Computed values

r2SCAN meta-GGA run on Ti4Ru5Al [P4/mmm], -2.4% uniaxial strain along [100] finished: density of states within about 0.2 eV of the Fermi level = 0.228 states/eV per atom, energy relative to the unstrained cell = 11.18 meV/atom, uniaxial stress, positive in tension = -10.10 GPa
r2SCAN+D3(BJ) run on gray As [R-3m], +4.5% uniaxial strain along [11-20], other dimensions held (remark: doubtful: the k-mesh, or the interpolation on it, may be too coarse) finished: density of states within about 0.2 eV of the Fermi level = 0.083 states/eV per atom
DFT-LDA run on D019 Fe₃Ga [P6₃/mmc], +2% uniaxial strain parallel to [0001] finished: density of states within about 0.2 eV of the Fermi level = 0.882 states/eV per atom, spin polarisation near the Fermi level = 19.65 %, largest spin moment on one atom = 2.015 μB, energy relative to the unstrained cell = 4.156 meV/atom, uniaxial stress, positive in tension = 5.960 GPa [experiment: unstrained Fe3Ga (Fm-3m): ordered moment 1.7 μB (for Fe)]
GFN1-xTB (tight binding) run on Ti2Se3 [R-3m], -1% uniaxial strain along [11-20] finished: density of states within about 0.2 eV of the Fermi level = 4.670 states/eV per atom, energy relative to the unstrained cell = 0.453 meV/atom, uniaxial stress, positive in tension = -0.884 GPa
GW (G0W0 from PBE) run on Zr₂AuIn₃ [R3̄m] finished: density of states within about 0.2 eV of the Fermi level = 0.560 states/eV per atom
LAK run on Mn₇CuN₂ [P4/mmm] finished: density of states within about 0.2 eV of the Fermi level = 0.499 states/eV per atom, spin polarisation near the Fermi level = -51.02 %, largest spin moment on one atom = 3.909 μB
DFT (PBEsol) run on CoRh₂Pd₂ [I4/mmm], using the CoPt₂Pd₂ cell parameters finished: density of states within about 0.2 eV of the Fermi level = 1.722 states/eV per atom, spin polarisation near the Fermi level = 9.97 %, largest spin moment on one atom = 1.790 μB
r2SCAN+rVV10 run on RuPt₄Ni₃ [I4/mmm] finished: density of states within about 0.2 eV of the Fermi level = 1.195 states/eV per atom, spin polarisation near the Fermi level = -51.43 %, largest spin moment on one atom = 1.020 μB